First-principles data

compound & space group & case & theory & computed E_g [eV] & experiment \\
\hline
HgSnSTe & Amm2 & - & DFT-HSE06 & 0.00 & - \\
InBNAs & P3m1 & - & DFT-HSE06 & 0.00 & - \\
ZrSnS₃Se & P3m1 & at 1.5 GPa & PBE0 & 1.70 & - \\
MgZnO2 & Pmc21 & +3% shear strain between [001] and [100] & HSE06@PBE & 3.83 & Mg0.5Zn0.5O (alloy): band gap 4.5 eV (film, metastable solid solution) \\
MoSnS₃Se & Pm & - & DFT-HSE06 & 0.00 & - \\
vanadium antimonide (V₃Sb₂) & R-3m & +1% biaxial strain in the (0001) plane & DFT-r2SCAN & 0.00 & unstrained V3Sb2 (R-3m): band gap 0 eV (a metal, no gap) \\
Cd₄SSe₂Te & Pmm2 & -1% uniaxial strain along [010] & DFT-HSE06 & 1.11 & - \\
MoAg & P4/nmm & on the lattice of ZrAg & DFT-r2SCAN & 0.00 & - \\
NiSe2 & Pa-3 & +3% biaxial strain in the (111) plane, other dimensions held & DFT (LDA) & 0.00 & - \\
KLaSiS₄ & P2₁/m & +2.4% biaxial strain in the (001) plane & HSE06@PBE & 3.91 & - \\
Pt₃SeS₅ & - & isolated sheet & DFT-PBE & 1.70 & - \\
indium scandium aluminum nitride (In₂ScAlN₄) & Cm & +2% uniaxial strain along [100], other dimensions held & WC & 1.20 & - \\
Ag-Zn compound Ag₃Zn & Pm-3m & on the lattice of Pt3Zn & DFT-PBE & 0.00 & - \\
Se & Pmma & +2.4% biaxial strain in the (100) plane & r2SCAN+D4 & 0.00 & unstrained Se (trigonal): band gap 1.8 eV (300 K, direct) \\
In-Ga-Bi compound InGa₂Bi₃ & P3m1 & at 1.5 GPa & DFT-PBE & 0.00 & - \\
Sc3Si2N3O4 & I-4m2 & - & PBE0 & 3.38 & - \\